Formula	Symmetry	System	measured	Method	Remark	Result
PbSnPSb	R3m, rhombohedral	-	-	PET-MAD-S 1.6 (machine-learned potential)	doubtful: it includes the strain energy of another functional's geometry	formation energy per atom 0.02 eV/atom
PtPdSi	F-43m, cubic	-	-	PET-OMat-S (machine-learned potential)	-	polycrystalline longitudinal sound velocity 4.343 km/s; transverse sound velocity v_t of the polycrystalline aggregate 1.740 km/s; Debye temperature from elastic constants 234.4 K
InLiO	P4/mmm, tetragonal	+1.5% biaxial strain parallel to (001), zero out-of-plane strain	-	DFT-PBE	-	lowest q = 0 optical phonon frequency ν_opt (minus sign if imaginary) 63.06 cm^-1
chalcopyrite AgInSe₂	-	-	-	MACE-MPA-0+D3(BJ) (machine-learned potential)	-	lowest q = 0 optical phonon frequency ν_opt (minus sign if imaginary) 16.04 cm^-1
HfNbCN	P3m1, trigonal	-	-	PET-OMat-S (machine-learned potential)	without LO-TO splitting	top zone-centre optical mode 695 cm^-1
MgTiO₃	P4mm, tetragonal	-	MgTiO3 (R-3): band gap 3.7 eV (298 K)	GW (G0W0@PBE)	-	calculated lowest direct band-gap energy E_dir 5.075 eV
CdBi2Te4	-	sheet	-	WC	-	IP 5.27 eV
Sr3Ti2SnO9	P-3m1	-	-	DFT-PBE	doubtful	harmonic average of the effective mass of holes over crystal directions 1.137 m_0
NbW3C4	Imm2	+1.5% biaxial strain in the (100) plane	-	MACE-MPA-0 (machine-learned potential)	-	strain-induced change in total energy 12.24 meV per atom; average in-plane stress (σ_xx + σ_yy)/2 (tensile > 0) 12.18 GPa
Li₃CaGaTe₄	P-43m, cubic	-	-	PET-OMAD-S (machine-learned potential)	without LO-TO splitting	top zone-centre optical mode 391 cm^-1
NaLiSO	P3m1, trigonal	external pressure of 20 GPa	-	CHGNet 0.3.0 (machine-learned potential)	-	volume per atom 11.7 Å^3/atom
B1 SrS	-	-	band gap 4.32 eV (an indirect gap, at an unstated temperature)	HSE03	-	calculated band gap 3.24 eV
Sr2CdTeO6	C2/m	-	-	DFT-r2SCAN	doubtful: it includes the strain energy of another functional's geometry	formation energy per atom -2.21 eV/atom
Ba₂TiSnO₆	P4/mmm, tetragonal	-2% equibiaxial strain in (110)	-	rigid-ion Morse (force field)	-	strain-induced change in total energy 11.49 meV per atom; average in-plane stress (σ_xx + σ_yy)/2 (tensile > 0) -7.056 GPa
WMoS₄	-	two-dimensional structure, biaxial in-plane strain ε = +2%	-	DFT-PBE	-	IP 5.69 eV
W₃MoO₁₂	P4/mmm, tetragonal	-	-	DFT (LDA)	doubtful: the gap is so narrow that the bands may be inverted	average electron effective mass 0.21 m_0
AgCoFeF₆	P4₂nm, tetragonal	-	-	PBE+U	-	unit cell dimension a 5.041 angstrom; c-axis lattice parameter 9.692 angstrom
KLaZrTiO₆	P2/m, monoclinic	external pressure of 1.5 GPa	-	DFT-HSE06	-	calculated band gap 3.60 eV
AlB₃N₄	R3m, rhombohedral	external pressure of 1 GPa	-	rVV10	-	volume per atom 9.6 Å^3/atom
hcp Al	P63/mmc	+0.5% biaxial strain in the (0001) plane	-	rVV10	-	average DOS within approximately ±0.2 eV of the Fermi level 0.425 states/eV per atom; mean Fermi velocity ⟨v_F⟩ 14.75 10⁵ m/s; strain-induced change in total energy 0.465 meV per atom; average in-plane stress (σ_xx + σ_yy)/2 (tensile > 0) 0.870 GPa
Y₂Sc₂AlIn₃N₈	P2, monoclinic	-1.5% uniaxial deformation along [001]	-	DFT-PBE	-	unit cell dimension a 5.657 angstrom; lattice parameter b 6.673 angstrom; c-axis lattice parameter 5.597 angstrom; crystal density 6.214 g/cc; mean nearest-neighbour distance 2.227 angstrom; shortest Sc–neighbor distance in the first coordination shell 2.219 angstrom
SrYCoO4	Cmcm	Amm2 order with 78% unlike pairs	-	vdW-DF-cx	-	average DOS within approximately ±0.4 eV of the Fermi level 0.370 states/eV per atom
Sr2HfSnO6	I4/m	-2% biaxial strain in the (001) plane	-	RPBE	-	calculated band gap 4.66 eV
TaCu	C2/m, monoclinic	+1% equibiaxial strain in (010)	-	DFT-PBE	-	maximum first-shell bond length around copper 3.236 angstrom; perpendicular strain ε_⊥ along the (010) normal -1.182 %